crystal	symmetry	case	method	remark	result	experiment
OsRu₃Se₈	R-3, no. 148	-	mBEEF	-	hole eff. mass (directional harmonic avg.) 1.431 m0	-
ZrCo₃B	Pm-3m, no. 221	-	GAM	-	V/N 11 Å3/atom	-
Ca₂IrH₅	I4mm, no. 107	-	PET-OMAD-S (machine-learned potential)	-	lowest q = 0 optical phonon frequency ν_opt (minus sign if imaginary) 157.7 cm-1	-
Ca4Po3Te	Pm-3m	+2.4% biaxial strain in the (001) plane	GGA-PBEsol	-	V/N 34 Å3/atom	-
Ti₄CN₃	Amm2, no. 38	-	HSE	-	V/N 10 Å3/atom	-
L12 Fe₃Pt	-	ε_biax = +2.4% in the (110) plane, all other strains zero	r²SCAN	-	calculated bandgap 0.0 eV	-
SrTiPt₂Ga	I-4m2, no. 119	-	r2SCAN-L	-	density of states within about 0.2 eV of the Fermi energy 1.018 states/eV per atom	-
SrMg₂AsBi	P3m1, no. 156	-	HSE	-	calculated smallest direct gap 1.102 eV	-
Zr₃SiO	Cmcm, no. 63	-	MACE-MPA-0 (machine-learned potential)	-	bulk modulus 153 GPa	-
Rb₂PdF₂Cl₂	Pmm2, no. 25	-	GGA-PBEsol	-	CBM effective mass 1.47 m0	-
Ca₃SiO	Imma, no. 74	-1% isotropic strain within the (001) plane	GGA-PBEsol	-	energy difference ΔE with respect to the unstrained lattice 1.862 meV/atom; avg. in-plane stress (+ = tension) -1.504 GPa	-
Zn2SiO4-III	Pnma	+3% shear strain between [001] and [010]	r²SCAN	without LO-TO splitting	highest Γ-point phonon frequency 1026 cm-1	-
InAl₂Sb₃	Pmn2₁, no. 31	-	HSE	-	calculated smallest direct gap 1.343 eV	-
MgZn₂Cl₆	C2/m, no. 12	-	RS-DDH	-	calculated smallest direct gap 7.408 eV	-
Cs₂OsO₂Br₄	C2/m, no. 12	-	BEEF-vdW	-	V/N 35 Å3/atom	-
La₃As₂Se	C2/m, no. 12	-	optB88-vdW	-	calculated bandgap 0.0 eV	-
GeSi₄C	Cm, no. 8	-	GGA-PBEsol	-	E_form 0.2 eV atom⁻¹	-
Ti₂Pt₂S₃Se₅	Pm, no. 6	+1.5% [001] uniaxial strain	r2SCAN+D3(BJ)	doubtful: so small a gap may close between the k-points	calculated bandgap 0.0 eV	-
Rh₃Sn	I4/mmm, no. 139	-3% isotropic strain within the (100) plane	HISS	-	V/N 14 Å3/atom	-
SiS₂	Pna2₁, no. 33	-	HSE06+D3(BJ)	doubtful: it includes the strain energy of another functional's geometry	E_form -0.8 eV atom⁻¹	SiS2 (Ibam): formation enthalpy = -0.8658 eV/atom (298 K)
Cs3TeO4Cl	P-43m	-	r2SCAN+D3(BJ)	-	calculated bandgap 3.8 eV	-
In₂AlGaTeSe₃	Cm, no. 8	-	MS0	-	calculated bandgap 0.9 eV	-
antifluorite Na2S	Fm-3m	-	PET-OMat-S (machine-learned potential)	-	direction-averaged lattice contribution to the thermal conductivity at 300 K 4.527 W/(m K); average lattice thermal conductivity of the isotopically pure crystal at 300 K 4.536 W/(m K)	-
AgBr	F-43m	-	HSE	-	V/N 31 Å3/atom	AgBr (Fm-3m): volume = 24.04 Å³/atom (diffraction)
Be₂ZnCdSe₄	Pc, no. 7	-	r²SCAN	-	crystal density 5.059 g/cm³; average nearest-neighbor distance ⟨dNN⟩ 2.315 Å; unit-cell parameter a 6.404 Å; unit-cell parameter b 6.693 Å; c 10.12 Å; β angle of the conventional unit cell 129.2 °	-
VPbO₂	R-3m, no. 166	-	r2SCAN+rVV10	-	net magnetization 0.5 μ_B/atom	-
epsilon1-Cu₃Ge	Pmmn, no. 59	+3% isotropic strain within the (010) plane	r²SCAN	-	density of states within about 0.2 eV of the Fermi energy 0.270 states/eV per atom; avg. in-plane stress (+ = tension) 5.524 GPa	-
Ni3Sn	P63/mmc	+1.6% biaxial strain in the (0001) plane	r²SCAN	-	unit-cell parameter a 5.329 Å; c 4.159 Å; crystal density 9.572 g/cm³; average nearest-neighbor distance ⟨dNN⟩ 2.560 Å; distance from tin to the closest atom in its first coordination shell 2.631 Å; maximum first-shell bond length around tin 2.665 Å	unstrained Ni3Sn (hP8, P63/mmc): a = 5.29 Å
NiRhF₆	R-3, no. 148	-	CHGNet 0.3.0 (machine-learned potential)	without LO-TO splitting	highest Γ-point phonon frequency 510 cm-1	-
CsH	P6₃/mmc, no. 194	-	r2SCAN+D4	without LO-TO splitting	highest Γ-point phonon frequency 757 cm-1	-
ZrNbWN₃	P-3m1, no. 164	-	r²SCAN	-	E_form -1.0 eV atom⁻¹	-
LiHfPdGa	F-43m, no. 216	-	GGA-PBEsol	-	bulk modulus 131 GPa	-